When C₈H₈Br₄ (P2₁/c, no. 14) (P = 1 GPa) is calculated with PET-OMat-S+D3(BJ) (machine-learned potential), the average volume per atom is 12 Å³/atom. In the lab, C8H8Br4 (P21/c) at ambient pressure shows a volume of 13.40 Å³/atom (173 K, diffraction).